Calculated properties

With DFT (r2SCAN), we obtain for Ag₂MgSi₂Sr [P3̄m1] a density of states within about 0.2 eV of the Fermi level of 0.394 states/eV per atom. Calculations on AgInZr₂ [Pmmm] with DFT (r2SCAN) yield a density of states within about 0.2 eV of the Fermi level of 0.811 states/eV per atom, a mean Fermi velocity of 4.446 10⁵ m/s, a Drude plasma energy (mean over directions) of 5.155 eV and a resistivity times mean free path, ρλ (mean over directions) of 10.16 10⁻¹⁶ Ω m². Calculations on Bi₂Ga₃In₂P₃ [R3m] with DFT (PBEsol) yield a density of states within about 0.2 eV of the Fermi level of 0.144 states/eV per atom, a shear modulus (Hill average) of 21.89 GPa, a Young's modulus (Hill average) of 57.96 GPa, an elastic constant C11 of 86.32 GPa, an elastic constant C12 of 38.86 GPa and an elastic constant C13 of 35.40 GPa. With rSCAN, we obtain for TlIrTe2 [P-3m1] (on the lattice of KIrTe2) a density of states within about 0.2 eV of the Fermi level of 0.200 states/eV per atom and a mean Fermi velocity of 4.085 10⁵ m/s. Calculations on Nb₆TiZr₂ [Fmmm] (6 GPa) with HSEsol yield a density of states within about 0.2 eV of the Fermi level of 1.134 states/eV per atom. Calculations on Co₂FeRuSc₂Zr₂ [I4mm] with hybrid DFT (HSE06) yield a density of states within about 0.2 eV of the Fermi level of 0.267 states/eV per atom. With r²SCAN+rVV10, we obtain for In₂S₃Sb₂Te₃ [R3̄m] (remark: doubtful) a density of states within about 0.2 eV of the Fermi level of 0.228 states/eV per atom. With LAK, we obtain for CaGe₂MnNi [I4̄m2] a density of states within about 0.2 eV of the Fermi level of 0.432 states/eV per atom, a spin polarisation near the Fermi level of 23.06 % and a largest spin moment on one atom of 3.663 μB. With r²SCAN+SOC, we obtain for SnSi4Ge2C [Pm] (+1% biaxial strain in the (001) plane) a density of states within about 0.2 eV of the Fermi level of 0.096 states/eV per atom, an energy relative to the unstrained cell of 2.401 meV/atom and a mean in-plane stress, positive in tension of 1.932 GPa. With hybrid DFT (HSE06), we obtain for Ag₄BaGe₂Si₂Sr [Amm2] (biaxial ε∥ = +3%, (001) plane) a density of states within about 0.2 eV of the Fermi level of 0.305 states/eV per atom and a mean in-plane stress, positive in tension of 2.792 GPa. Calculations on As₂Ge₂NbTi [P4mm] with DFT (LDA) yield a density of states within about 0.2 eV of the Fermi level of 0.275 states/eV per atom. With WC, we obtain for Ga₂LaSi₂Y [P3̄m1] a density of states within about 0.2 eV of the Fermi level of 0.230 states/eV per atom. Calculations on Al₂PtSr [R3m] with MS2 yield a density of states within about 0.2 eV of the Fermi level of 0.516 states/eV per atom and a mean Fermi velocity of 5.358 10⁵ m/s. Calculations on LaPdAuZn [R3m] with MS2 yield a density of states within about 0.2 eV of the Fermi level of 0.513 states/eV per atom and a mean Fermi velocity of 5.726 10⁵ m/s. With rVV10+SOC, we obtain for FeB [Cmcm] (+4.5% shear strain between [100] and [001]) a density of states within about 0.2 eV of the Fermi level of 0.752 states/eV per atom, a largest spin moment on one atom of 1.494 μB and a largest orbital moment on one atom, in size of 0.026 μB. Experiment gives unstrained FeB (Pnma) an ordered moment of 1.1 μB (for Fe, 4 K, magnetisation). Calculations on PdRuZr₄ [P4/mmm] with DFT (PBEsol) yield a density of states within about 0.2 eV of the Fermi level of 0.796 states/eV per atom, a shear modulus (Hill average) of 58.73 GPa, a Young's modulus (Hill average) of 154.9 GPa, an elastic constant C11 of 239.8 GPa, an elastic constant C12 of 97.40 GPa and an elastic constant C13 of 111.0 GPa. Calculations on LaFe2Ge2 [I4/mmm] (+0.8% uniaxial strain along [100]) with optB86b-vdW yield a density of states within about 0.2 eV of the Fermi level of 0.757 states/eV per atom. With hybrid DFT (HSE06), we obtain for MgSc2Pd3 [P4/mmm] (at 5 GPa) (remark: doubtful) a density of states within about 0.2 eV of the Fermi level of 0.432 states/eV per atom. Calculations on Al₃CuFe₂ [P4/mmm] (-1.5% [110] uniaxial strain) with WC yield a density of states within about 0.2 eV of the Fermi level of 0.828 states/eV per atom, a spin polarisation near the Fermi level of -19.28 % and a largest spin moment on one atom of 0.157 μB. Calculations on BiCuIn [P6₃mc] with hybrid DFT (HSE06) yield a density of states within about 0.2 eV of the Fermi level of 0.374 states/eV per atom, a shear modulus (Hill average) of 17.62 GPa, a Young's modulus (Hill average) of 47.79 GPa, an elastic constant C11 of 79.45 GPa, an elastic constant C12 of 46.37 GPa and an elastic constant C13 of 46.12 GPa. With DFT (r2SCAN), we obtain for YPt2Li [I4/mmm] (on the lattice of YPt2Cu) a density of states within about 0.2 eV of the Fermi level of 0.502 states/eV per atom, a mean Fermi velocity of 5.508 10⁵ m/s, a Drude plasma energy (mean over directions) of 5.340 eV, a Drude plasma energy (in the basal plane) of 5.627 eV, a Drude plasma energy (along c) of 4.713 eV and a resistivity times mean free path, ρλ (mean over directions) of 10.97 10⁻¹⁶ Ω m². With WC, we obtain for MnRuZn4 [P4/mmm] a density of states within about 0.2 eV of the Fermi level of 0.611 states/eV per atom, a spin polarisation near the Fermi level of -17.29 % and a largest spin moment on one atom of 2.599 μB. With LAK, we obtain for NbW₂ [Cmme] a density of states within about 0.2 eV of the Fermi level of 0.468 states/eV per atom. With DFT (PBEsol), we obtain for NbTiZn₂ [P4/mmm] (+2% [100] uniaxial strain) a density of states within about 0.2 eV of the Fermi level of 0.675 states/eV per atom, a mean Fermi velocity of 3.792 10⁵ m/s, an energy relative to the unstrained cell of 2.433 meV/atom and a uniaxial stress, positive in tension of 2.652 GPa.